C3H5N7O2 (Cc): theory against experiment

Volume. In the lab it is 9.75 Å³/atom (173 K, diffraction). Calculations give 9.3 Å³/atom with r2SCAN+rVV10.